formula; space group; system; method; remark; result; lab value
LaNdFe2O6; Pmc21, no. 26; -; r²SCAN+U; -; "density ρ 6.74 g cm⁻³; energy relative to the most stable decomposition products 1 meV atom⁻¹"; -
Li3As; P63/mmc, no. 194; -; GGA-PBE; -; average volume per atom 16.1 Å³ per atom; volume 16.27 Å³/atom (diffraction)
Te3SeO8; P-1, no. 2; -; DD-r²SCANH with spin-orbit coupling; -; computed energy gap 4.60 eV; -
Cs2AgNbSe4; Fddd, no. 70; -; r²SCAN; -; magnetic moment 0.00 μB per atom; -
Ba2TeClF2; Cmmm; -; HSE06; -; computed smallest direct gap 2.39 eV; -
ZnCo(SeO3)2; C2, no. 5; -; r²SCAN; -; "highest magnetic moment on any atom 2.45 μB; saturation magnetization 0.00 T; ferromagnetic stabilization energy relative to the lowest competing magnetic order -24 meV per magnetic atom"; -
RbLaS2; R-3m, no. 166; -; DD-r²SCANH with spin-orbit coupling; -; computed energy gap 4.22 eV; RbLaS2 (R-3m): band gap 3.84 eV (doped, band edge in photoluminescence excitation)
LiScSi2O6; C2/c; -; GGA-PBE; -; average volume per atom 11.4 Å³ per atom; volume 11.01 Å³/atom (diffraction)
AuSbTe; C2/c, no. 15; -; r²SCAN+rVV10; -; average volume per atom 27.2 Å³ per atom; -
LuS2; P21/c, no. 14; -; HSE06; -; average volume per atom 19.2 Å³ per atom; -
GdHg2Tl; Fm-3m; -; r²SCAN; -; "density ρ 12.68 g cm⁻³; cohesive energy 2.08 eV per atom; density of states at the Fermi level 0.331 per eV per atom"; -
AgAuBr4; P21/c, no. 14; -; HSE06; -; computed energy gap 1.35 eV; -
TiNiAl; P-62m, no. 189; -; r²SCAN; -; magnetic moment 0.00 μB per atom; -
NaGe2N3; Cc, no. 9; -; r²SCAN; -; average volume per atom 12.1 Å³ per atom; -
Na4UO5; I4/m, no. 87; -; GGA-PBE; -; computed energy gap 2.16 eV; -
MoCl3; P63/mcm, no. 193; -; r²SCAN+rVV10; -; "highest magnetic moment on any atom 1.82 μB; saturation magnetization 0.00 T; ferromagnetic stabilization energy relative to the lowest competing magnetic order -146.3 meV per magnetic atom"; -
(H3O)Na2(HF)(HF2)2F; C2/m, no. 12; -; r²SCAN+rVV10; -; magnetic moment 0.00 μB per atom; -
Li4CuCl5; P3m1, no. 156; -; HSE06; -; computed energy gap 4.29 eV; -
CaFeNi2B2; P6/mmm, no. 191; -; r²SCAN; -; "highest magnetic moment on any atom 1.90 μB; spin polarization ratio at the Fermi energy (absolute value) 2 %"; -
MnFeI2F2; I4122, no. 98; -; r²SCAN+U; -; E_form -1.64 eV per atom; -
LuOF; P4/nmm, no. 129; -; vdW-DF-cx; -; computed energy gap 2.97 eV; -
LaLuO3; Cmcm, no. 63; -; HSE06; -; computed energy gap 3.65 eV; LaLuO3 (perovskite, Pnma): optical gap 5.6 eV
KVMoF6; Pmmm, no. 47; -; r²SCAN+U+rVV10 fit to orders, Monte Carlo; -; Néel temperature TN from a fit to the energies of magnetic orderings 175 K; -
Li2TaAs2; P-3m1; -; r²SCAN; -; average volume per atom 17.1 Å³ per atom; -
Li2SnN2; P-3m1; -; GGA-PBE; -; E_form -0.24 eV per atom; -
Ce2FeCo3; R-3m, no. 166; no spin; GGA-PBE; -; average volume per atom 14.8 Å³ per atom; -
SrCoN; P42/mmc, no. 131; -; r²SCAN; -; "highest magnetic moment on any atom 1.44 μB; saturation magnetization 0.00 T; spin polarization ratio at the Fermi energy (absolute value) 0.0 %; ferromagnetic stabilization energy relative to the lowest competing magnetic order -303 meV per magnetic atom"; -
PbO; P4/nmm, no. 129; -; r²SCAN+U; -; magnetic moment 0.00 μB per atom; -
NaNiO2; C2/c, no. 15; -; r²SCAN+U; the magnetic order is undecided; magnetic moment 0.25 μB per atom; -
Mg3Ir(CN)3; P63/m, no. 176; -; LDA; -; magnetic moment 0.00 μB per atom; -
Li4Sc2P3Cl; P-3m1, no. 164; -; r²SCAN; -; average volume per atom 17.9 Å³ per atom; -
HgF2; Pnma, no. 62; -; GGA-PBE; -; average volume per atom 14.8 Å³ per atom; HgF2 (Fm-3m): volume 14.17 Å³/atom (diffraction)